formula	symmetry	system	functional	remark	result	experiment
ordered Ge0.5Si0.5O2(010) surface	P2_12_12	film 4.7 angstroms in thickness	DFT (PBE)	-	EA 3.98 eV	-
B1 ClLi(110) surface	-	film 14.3 angstroms in thickness	r2SCAN meta-GGA	-	average nearest-neighbor distance 2.452 Å; film thickness (nucleus to nucleus) 12.72 Å; shortest interatomic distance 2.362 Å	-
r-BN	R3m	2D slab, 1-layer	HSE06 hybrid DFT	-	computed electronic band gap 5.64 eV	BN (R3m): optical gap = 6.15 eV (film, 1 layer, 4 K, deep-UV reflectance contrast)
Lu2O7Si2(110) surface	C2/m	film 5.3 angstroms in thickness	DFT (PBE)	doubtful: it includes the strain energy of another functional's geometry	E_surf 1.02 J m⁻²	-
dhcp Co(0001) surface	-	film 6.0 angstroms in thickness	DFT (PBE)	doubtful: it includes the strain energy of another functional's geometry	E_surf 2.14 J m⁻²	Co (phase not stated): mean surface energy = 2.282 J/m² (high temperature, printed temperature unit doubtful)
As4MoNb(100) surface	C2/m	film 16.8 angstroms in thickness	DFT (PBEsol)	-	E_vac − EF 4.71 eV	-
Mo2S6W	Cm	2D slab, 1-layer	PET-MAD-S 1.6+D3(BJ) (machine-learned potential)	-	cleavage energy Ecl 0.49 J m⁻²	-
CdTe3Zn2	P3m1	indium at the zinc position (site 1 of 2), 1 in every 8 substituted	PBEsol+D3	doubtful: it includes the strain energy of another functional's geometry	substitution energy 0.59 eV	-
NbP	P-6m2	(11-20) surface, 4.9 Å film	r2SCAN meta-GGA	-	computed electronic band gap 0.00 eV	bulk NbP (non-centrosymmetric tetragonal, I41md): band gap = 0 eV (metallic, no gap)
N3TiZr2(10-10) surface	P-3m1	film 8.2 angstroms in thickness	DFT (PBE)	doubtful: it includes the strain energy of another functional's geometry	E_surf 2.62 J m⁻²	-
C6Nb2SrTa	Cm	-	DFT (PBE)	-	mean separation ⟨d⟩ between niobium and its 6 closest neighbors 2.260 Å; mean separation ⟨d⟩ between tantalum and its 6 closest neighbors 2.228 Å	-
ordered ZnTe0.5S0.5	P-4m2	-	DFT (PBE)	-	atomic volume 24.4 Å³/atom	-
ordered Cd0.5Zn0.5Cl2	P2/m	2D slab, 3-layer slab	PBE+D3(BJ)	-	EA 3.99 eV	-
Bi2F8InTl	Cm	-	SevenNet-0 (machine-learned potential)	-	atomic volume 22.6 Å³/atom	-
Cs2HgS2	Pbam	-	PET-MAD-S 1.6 (machine-learned potential)	-	formation enthalpy -1.06 eV atom⁻¹	-
BiNaO2(001) surface	C2/c	film 9.6 angstroms in thickness	HSE06@PBE	-	computed electronic band gap 2.97 eV	-
TaW	Cmmm	zirconium at the tantalum position, 1 in every 16 substituted	r2SCAN meta-GGA	-	DOS near EF (about ±0.4 eV) 0.755 states/eV per atom	-
S2Se2TaW	P-6m2	neutral tantalum vacancy, 24-atom supercell	PBE+D3(BJ)	-	mean radial displacement of the defect's first coordination shell (positive outward) -0.013 Å; maximum atomic displacement in the host lattice 0.074 Å	-
B3N2P	P3m1	neutral boron vacancy (next to 3 N), 24-atom simulation cell, with respect to the elemental phases	optB86b-vdW	doubtful: it includes the strain energy of another functional's geometry	formation enthalpy 3.05 eV	-
sinoite (N2OSi2)	-	chlorine at the oxygen position, 1 in every 6 substituted	DFT-LDA	-	net spin magnetisation per cell 1 μB; highest spin moment of any atom 0.207 μB	-
Ga3K2	I4/mmm	mercury at the gallium position (4-fold site), 16.7% Hg-doped	DFT-LDA	-	computed E_LUMO − E_HOMO 0.000 eV	-
LiNiO2(001) surface	I4_1/amd	film 8.3 angstroms in thickness	DFT (PBE)	-	average nearest-neighbor distance 1.934 Å; film thickness (nucleus to nucleus) 6.803 Å; shortest interatomic distance 1.889 Å	-
Se5Te(100) surface	C2	film 10.5 angstroms in thickness	PBE0@PBE	-	computed smallest direct gap 2.180 eV	-
body-centered cubic Rb	-	-	DFT (PBEsol)	-	lattice parameter a 5.537 Å; theoretical density 1.672 g cm⁻³; average nearest-neighbor distance 4.795 Å; mean separation ⟨d⟩ between rubidium and its 8 closest neighbors 4.795 Å	a = 5.62 Å (bcc, A2, 100 K), density = 1.53 g/cm³ (at STP)